Simulation summary

Q: What does r²SCAN+rVV10 give for MnNi3Be4 (I4/mmm)?
A: The theoretical density is 6.13 g/cm³, the signed distance to the hull of all other phases (positive above) is 27 meV per atom, the E<sub>coh</sub> is 4.58 eV atom⁻¹ and the DOS at the Fermi level is 0.26 per eV per atom.

Task: estimate the DFT-PBE result for orthorhombic HOTb (Pnma, no. 62).
Answer: enthalpy of formation -2.22 eV atom⁻¹

Q: What does r²SCAN+U give for orthorhombic FeO<sub>3</sub>S (Pnma, no. 62)?
A: The net spin moment is 0.00 μB per atom.

Task: estimate the DFT (r2SCAN) result for MgPtAu4 (Amm2).
Answer: cell volume per atom 16.9 Å³ per atom

Q: What does r²SCAN+U give for orthorhombic FeO<sub>8</sub>RuSb<sub>2</sub> (Imm2, no. 44)?
A: The theoretical density is 6.52 g/cm³ and the DOS at the Fermi level is 0.015 per eV per atom.

Task: estimate the hybrid DFT (HSE06) result for orthorhombic CsRbS (Pnma, no. 62).
Answer: calculated bandgap energy 3.32 eV

Q: What does DFT (r2SCAN) give for tetragonal Cl<sub>4</sub>CrK<sub>2</sub> (I4/mmm, no. 139)?
A: The theoretical density is 2.38 g/cm³ and the E<sub>coh</sub> is 3.38 eV atom⁻¹.

Task: estimate the DFT (r2SCAN) result for orthorhombic As<sub>3</sub>Au<sub>2</sub>Li<sub>7</sub> (Imm2, no. 44) (non-spin-polarized).
Answer: cell volume per atom 14.9 Å³ per atom

Task: estimate the r²SCAN+U result for rhombohedral Ba<sub>2</sub>MnO<sub>6</sub>Tc (R-3m, no. 166).
Answer: maximum local magnetic moment 2.58 μB and saturation magnetisation μ_0M_s 0.00 T

Task: estimate the r²SCAN+rVV10 result for tetragonal Cl<sub>4</sub>GdLi (I4<sub>1</sub>/a, no. 88).
Answer: calculated bandgap energy 3.62 eV

Task: estimate the DFT (r2SCAN) result for cubic AgCl<sub>6</sub>Cs<sub>2</sub>Sc (Fm-3m, no. 225).
Answer: enthalpy of formation -2.11 eV atom⁻¹

Q: What does DFT-PBE give for tetragonal B<sub>6</sub>LiY<sub>2</sub> (P4/mbm, no. 127)?
A: The cell volume per atom is 10.8 Å³ per atom.

Q: What does DFT (r2SCAN) give for Ag5Zn2Fe3O10 (C2/m)?
A: The maximum local magnetic moment is 3.86 μB, the saturation magnetisation μ_0M_s is 0.05 T and the energy of the lowest non-ferromagnetic order relative to the ferromagnetic state is -7 meV per magnetic atom.

Task: estimate the r²SCAN+U result for orthorhombic Mn<sub>2</sub>O<sub>9</sub>V<sub>2</sub> (Immm, no. 71).
Answer: cell volume per atom 11.7 Å³ per atom

Q: What does hybrid DFT (HSE06) give for RaVN2F4 (I-4m2)?
A: The net spin moment is 0.00 μB per atom.

Experiment gives Ni3P (I-4) a formation enthalpy of -210 kJ/mol, or -0.54 eV/atom (298 K, thermochemical tables).
Task: estimate the DFT (r2SCAN) result for Ni3P (I-4).
Answer: enthalpy of formation -0.44 eV atom⁻¹

Task: estimate the r²SCAN+U result for cubic Mn<sub>4</sub>Mo<sub>3</sub>O<sub>13</sub> (P-43m, no. 215).
Answer: enthalpy of formation -1.91 eV atom⁻¹

Task: estimate the DFT (r2SCAN) result for hexagonal CsRbTe<sub>2</sub> (P-62m, no. 189).
Answer: cell volume per atom 51.7 Å³ per atom

Q: What does r²SCAN+rVV10 give for orthorhombic Te<sub>5</sub>Zr (Cmcm, no. 63)?
A: The cell volume per atom is 33.9 Å³ per atom.

Q: What does DFT (r2SCAN) give for Sr2LaTaO6 (I4/m)?
A: The enthalpy of formation is -3.33 eV atom⁻¹.

Q: What does r²SCAN+rVV10 give for monoclinic BrO<sub>4</sub>PTh (P2<sub>1</sub>/c, no. 14)?
A: The shear modulus is 37.5 GPa and the E-modulus is 96.4 GPa.

Q: What does DFT (r2SCAN) give for rhombohedral Co<sub>2</sub>GaRh<sub>4</sub>Zn (R-3m, no. 166)?
A: The net spin moment is 0.86 μB per atom.

When AlCr2 (I4/mmm) is measured, the formation enthalpy is -32.7 kJ/mol (C11).
Task: estimate the DFT (r2SCAN) result for tetragonal AlCr<sub>2</sub> (I4/mmm, no. 139).
Answer: enthalpy of formation -0.15 eV atom⁻¹

Task: estimate the DFT-PBE result for trigonal F<sub>6</sub>GdMnRb (P-3, no. 147).
Answer: net spin moment 0.00 μB per atom

As measured, AsMn (phase not stated) has a density of 6.18 g/cm³ (hexagonal).
Task: estimate the DFT (r2SCAN) result for hexagonal AsMn (P6<sub>3</sub>/mmc, no. 194).
Answer: theoretical density 5.03 g/cm³, signed distance to the hull of all other phases (positive above) 136 meV per atom, E<sub>coh</sub> 3.36 eV atom⁻¹ and DOS at the Fermi level 0.25 per eV per atom

Task: estimate the r²SCAN+rVV10 result for 1T-CS<sub>2</sub>Ta<sub>2</sub>.
Answer: cell volume per atom 16.0 Å³ per atom

Experiment gives CaCl2 (Pnnm) a volume of 28.09 Å³/atom (diffraction).
Task: estimate the r²SCAN+rVV10 result for hexagonal CaCl<sub>2</sub> (P-62m, no. 189).
Answer: cell volume per atom 22.2 Å³ per atom

Experiment gives Al2O5Si (Pnma) a band gap of 9.1 eV (single crystal, XPS valence edge plus core-level electron energy loss onset).
Task: estimate the r²SCAN0 result for monoclinic Al<sub>2</sub>O<sub>5</sub>Si (P2<sub>1</sub>, no. 4).
Answer: calculated bandgap energy 9.29 eV

Task: estimate the r²SCAN+rVV10 result for Pd3Te4 (R-3m).
Answer: cell volume per atom 23.4 Å³ per atom

Q: What does DFT (r2SCAN) give for cubic ReV<sub>6</sub>W (Pm-3, no. 200)?
A: The cell volume per atom is 13.9 Å³ per atom.

Task: estimate the r²SCAN+rVV10 result for cubic Br<sub>6</sub>In<sub>2</sub>Zr (Fm-3m, no. 225).
Answer: cell volume per atom 31.5 Å³ per atom

Task: estimate the hybrid DFT (HSE06) result for monoclinic BeCs<sub>2</sub>O<sub>2</sub> (P2<sub>1</sub>/c, no. 14).
Answer: enthalpy of formation -1.80 eV atom⁻¹